{"formula": "HfTi3N2", "sg": "Amm2", "case": "(010) surface, 13.9 Å film", "xc": "rev-vdW-DF2", "remark": "doubtful: it includes the strain energy of another functional's geometry", "specific surface energy [J/m2]": 2.45}
{"formula": "ZnSe (zinc selenide)", "case": "(110)-oriented slab, ca. 8 Å thick, outermost selenium exchanged for oxygen", "xc": "GGA-PBEsol", "electron affinity (EA) [eV]": 4.96}
{"formula": "Pb2SnSe3", "sg": "P-3m1", "case": "(11-20) surface, 4.3 Å film", "xc": "RPBE", "ionization potential [eV]": 4.46}
{"formula": "RbAgHfTe3", "sg": "P21/m", "case": "(010) surface, 4.2 Å film", "xc": "HSEsol", "electron affinity (EA) [eV]": 3.54}
{"formula": "loellingite iron diarsenide", "case": "arsenic-site phosphorus, dopant: P, 25%", "lab value": "undoped FeAs2 (marcasite/loellingite type, Pnnm): band gap = 0.2 eV (300 to 550 K, thermal gap, from slope Eg/2kT, resistivity vs temperature)", "xc": "GW (G0W0 from PBE)", "computed widest band gap in the vicinity of the Fermi level [eV]": 0.427, "computed HOMO-LUMO gap [eV]": 0.427}
{"formula": "Si4Ge3Sn", "sg": "R3m", "case": "Bi substituting for Sn, 1 in 4", "xc": "LDA", "ΔE_sub [eV]": 1.06}
{"formula": "AsP", "sg": "C2", "case": "ultrathin sheet, 1L nanosheet", "lab value": "bulk P0.5As0.5 (alloy, Cmce): band gap = 0.26 eV (absorption edge from polarised infrared reflection)", "xc": "PBE+D3", "computed energy gap [eV]": 0.72}
{"formula": "α-SnS", "sg": "Pnma", "case": "sheet, 3 layers", "lab value": "bulk SnS (alpha-SnS, orthorhombic Pnma): smallest direct gap = 1.3 eV (single crystal, 300 K, spectroscopic ellipsometry)", "xc": "rVV10", "computed lowest direct band-gap energy E_dir [eV]": 1.398}
{"formula": "ordered Ge0.25Si0.75", "sg": "P3m1", "case": "(11-20) surface, 3.9-Å-thick slab passivated with hydrogen", "xc": "HSE06@PBE", "ionization potential [eV]": 6.01}
{"formula": "BiSb3Se4Te2", "case": "sheet", "xc": "WC", "electron affinity (EA) [eV]": 4.95}
{"formula": "PbSnSTe", "sg": "R3m", "case": "(11-20) surface, 4.4 Å film", "xc": "HSE06@PBE", "electron affinity (EA) [eV]": 3.31}
{"formula": "CsCl-type CoFe", "case": "(110) surface, 12.1 Å thick", "xc": "GGA-PBE", "magnetization M [Bohr magnetons per atom]": 2.25}
{"formula": "Mo2S2SeTe", "sg": "P3m1", "case": "Br substituting for Se, 1 in 4", "xc": "r²SCAN+D3(BJ)", "lattice constant a [angstrom]": 3.300, "c-axis length [angstrom]": 12.97, "average distance from the dopant site to its 3 nearest neighbors [angstrom]": 2.660, "relative change in mean atomic volume [%]": 0.744}
{"formula": "AgCuAl2", "sg": "Pmmm", "xc": "PW91", "electronic DOS in a window of about ±0.2 eV centered on the Fermi energy [states/eV per atom]": 0.284, "Fermi-surface average of v_F [10⁵ m/s]": 10.50}
{"formula": "SbAsO4", "case": "oxygen-site chlorine (site 3 of 3) in a sheet, 1 in every 16 substituted", "xc": "r²SCAN", "remark": "doubtful", "ionization potential [eV]": 5.74}
{"formula": "Co3Pt5GeSi7", "sg": "Pm", "xc": "r²SCAN", "E_f [eV per atom]": -0.58}